Computed values

When Zr2BiLiSe6 (space group Pmm2) (at 2 GPa) is calculated with PBE0, the calculated band gap is 1.74 eV.
We ran HSE06@PBE on CdSn3O4 (space group P4mm) and found that its calculated band gap is 0.72 eV.
Experimentally, unstrained SiC (4H, P63mc) has a band gap of 3.2 eV (scanning tunnelling spectroscopy). When 4H-SiC (space group P63mc) (+1% biaxial strain in the (11-20) plane) is calculated with GW (G0W0 from PBE), the calculated band gap is 2.93 eV.
When PbCdS2 (space group Pmmn) (on the lattice of MgPbS2) is calculated with HSE06@PBE, the calculated band gap is 1.08 eV.
When Ni3Cu (space group Cmmm) is calculated with r2SCAN, the calculated band gap is 0.00 eV.
As measured, unstrained PdSeS (PdS2 type) has a band gap of 0.65 eV. When PdSeS (space group P21/c) (+1% biaxial strain in the (001) plane) is calculated with rev-vdW-DF2, the calculated band gap is 0.00 eV.
We ran HSE06@PBE on CO2 (space group P6422) and found that its calculated band gap is 8.64 eV.
We ran GW (G0W0 from PBE) on HgClI (space group P-4m2) (+4.5% shear strain between [100] and [001]) and found that its calculated band gap is 1.49 eV.
We ran HSE06@PBE on ZrCl4 (space group P2/c) (+1.5% biaxial strain in the (010) plane) and found that its calculated band gap is 5.19 eV.
We ran vdW-DF-C09 on FeNiP2Br2 (space group Pm) (at 6 GPa) and found that its calculated band gap is 0.00 eV.
When ordered Ca0.5Sr0.5Hf0.5Zr0.5O3 (space group F-43m) is calculated with HSE06@PBE, the calculated band gap is 5.40 eV.
Measurements on unstrained TiSrO3 (Pm-3m) find a band gap of 3.2 eV (powder, photoelectrochemical photocurrent spectrum). When cubic TiSrO3 (space group Pm-3m) (+1% uniaxial strain along [110]) is calculated with HSE06, the calculated band gap is 3.30 eV.
We ran PBE on Co2Li (space group P63/mmc) (no spin) and found that its calculated band gap is 0.00 eV.
Measurements on Si0.5Ge0.5 (alloy, amorphous) find an optical gap of 1.43 eV (film, hydrogenated a-Si,Ge:H, about 50 at.% Ge, magnetron sputtered, Tauc plot). When ordered Si0.5Ge0.5 (space group Pmna) is calculated with HSE06, the calculated band gap is 1.03 eV.
When Pt3Se4Te2 (space group C2/m) is calculated with LDA, the calculated band gap is 0.00 eV.
When Sc2LaS4I (space group P4/mmm) is calculated with LDA, the calculated band gap is 0.43 eV.